Simulation summary

We ran PBEsol on HfMnAu6 in C2/m and found that its average volume per atom is 17.0 A^3/atom.

We ran HSE06 on ordered IrIn₀.₂Al₀.₈ in P4/mmm (remark: without LO-TO splitting) and found that its ω_max(Γ) is 462 cm-1.

When W2Mo2SSe7 in P3m1 (+1% biaxial strain in the (0001) plane) is calculated with PBEsol, the mh* (harmonic average over directions) is 1.027 m_e.

We ran LDA (VWN) on Ir₇Sb in Fm-3m (cell parameters taken from Pt₇Sb) and found that its density of states within about 0.2 eV of the Fermi energy is 0.852 states/eV per atom.

When In5GaP4Sb2 in Cm (-1.6% biaxial strain in the (001) plane) is calculated with PET-OMat-S (machine-learned potential), the average volume per atom is 28.0 A^3/atom.

We ran PET-MAD-S 1.6 (machine-learned potential) on HfIr₆Sn in Cmmm (ordered, space group Cmmm) and found that its average volume per atom is 15.4 A^3/atom.

We ran r2SCAN on M-Nb₂O₅ (uniaxial strain ε = +2% along [110]) and found that its average volume per atom is 14.4 A^3/atom. In experiments on unstrained Nb2O5 (I4/mmm), the volume is 14.29 Å³/atom (diffraction).

We ran r2SCAN on ordered In₀.₇₅Ga₀.₂₅P₀.₂₅As₀.₇₅ in Cm (under biaxial strain of +1% in the (001) plane) and found that its maximum distance from P to its first-shell neighbors is 2.599 Å and its out-of-plane strain ε⊥ for the (001) orientation is -0.852 %.

When Pt₂Ni in Immm (FM) is calculated with r2SCAN, the lattice parameter a is 2.732 Å, the b lattice parameter is 3.718 Å, the c-axis lattice parameter is 8.270 Å, the density is 17.75 g/cm³ and the average nearest-neighbor distance is 2.654 Å.

We ran r2SCAN+D4 on Na₄SrTe₂F₂ in P4/mmm (remark: doubtful: it includes the strain energy of another functional's geometry) and found that its formation enthalpy is -1.81 eV atom⁻¹.

We ran MS-PBEl on SnPb₅S₂Se₄ in C2/m (remark: doubtful: the gap is so narrow that the bands may be inverted) and found that its me* is 0.13 m_e.

When PbSnTe₂ in Pmmm is calculated with PBEsol, the formation enthalpy is -0.32 eV atom⁻¹.

When Mn5Fe in Cm (-0.8% biaxial strain in the (100) plane) is calculated with r2SCAN, the lattice parameter a is 9.020 Å, the b lattice parameter is 2.430 Å, the c-axis lattice parameter is 5.766 Å, the density is 8.960 g/cm³, the average nearest-neighbor distance is 2.396 Å and the min. Mn–1NN distance is 2.388 Å.

When SrCa₂MoN₄ in Pmn2₁ (at 2 gigapascals) is calculated with N12 (remark: doubtful), the mh* (harmonic average over directions) is 1.683 m_e.

When Cs4CrGeBr12 in R-3m is calculated with HSE06 (remark: doubtful: it includes the strain energy of another functional's geometry), the formation enthalpy is -1.30 eV atom⁻¹.

When SrAu₂SnSe₄ in I222 is calculated with MACE-MPA-0 (machine-learned potential) (remark: doubtful: it relaxed to a cell whose proportions differ from the given one's by over 8%; without LO-TO splitting), the ω_max(Γ) is 212 cm-1.

When Cs₂ScAlC₄O₁₂ in P-1 is calculated with r2SCAN, the formation enthalpy is -2.19 eV atom⁻¹.

We ran TASK on rhombohedral Lu₆UO₁₂ and found that its calculated bandgap energy is 2.04 eV.

We ran PET-OMat-S (machine-learned potential) on Zr₁₀CrW in P-1 and found that its lowest q = 0 optical phonon frequency ν_opt (minus sign if imaginary) is 47.16 cm-1.

When C₂₈H₂₄N₂O₄Se₄ in P-1 is calculated with r2SCAN+D3(BJ), the average volume per atom is 10.5 A^3/atom.

We ran r2SCAN on PdAu2Al4 in R-3m and found that its density of states within about 0.2 eV of the Fermi energy is 0.324 states/eV per atom.

When C₈H₇Cl₄N₂O₂ in P2₁/m (at 4.5 gigapascals) is calculated with rVV10, the average volume per atom is 10.1 A^3/atom. Measurements on C8H7Cl4N2O2 (P21/m) at ambient pressure find a volume of 11.99 Å³/atom (100 K, diffraction).

When SrSnS₂ in Amm2 is calculated with PET-OMAD-S (machine-learned potential), the formation enthalpy is -1.33 eV atom⁻¹.

We ran PBEsol on Bi₂O₂Se in I4/mmm (uniaxial strain ε = -2.4% along [100]) and found that its calculated minimum vertical band gap is 1.333 eV.